Simulation summary

Within HSE06@PBE, MgCdGa4O8 in F-43m, cubic (+2% biaxial (001) strain at constant perpendicular cell length) is found to have a computed smallest direct gap of 3.338 eV.
Within HSEsol, hexagonal indium nitride is found to have a computed smallest direct gap of 0.668 eV. In experiments on it, the band gap is 0.7 eV (wurtzite, 298 K, approximate).
Within GGA-PBE, indium monosulfide in I4/mcm, tetragonal (+0.75% [110] uniaxial strain) is found to have a computed smallest direct gap of 0.207 eV. Measurements on unstrained InS (Pnnm) find a smallest direct gap of 2.45 eV (single crystal, 290 K, electroreflectance).
Within GW (G0W0@PBE), fluorite titanium dioxide in Fm-3m, cubic is found to have a computed smallest direct gap of 3.002 eV. Measurements on TiO2 (anatase, I41/amd) find a smallest direct gap of 3.98 eV (experiment quoted from earlier work).
BaGaBO3H2 in P6_3/m, hexagonal was studied in vdW-DF, where its computed smallest direct gap equals 4.286 eV.
Within HSE06@PBE, cubic lead hafnate (Pmmm initial structure) is found to have a computed smallest direct gap of 3.520 eV. As measured, PbHfO3 (perovskite, Pbam) has a band gap of 3.4 eV (optical measurement).
4H-silicon carbide (under biaxial strain of -3% in the (0001) plane) was studied in PBEsol+D3, where its computed smallest direct gap equals 3.077 eV. As measured, unstrained SiC (cubic, F-43m) has a smallest direct gap of 6.0 eV (300 K).
Cd3ZnSe4 in Pm, monoclinic (pressure: 2 GPa) was studied in GGA-PBEsol, where its computed smallest direct gap equals 0.659 eV.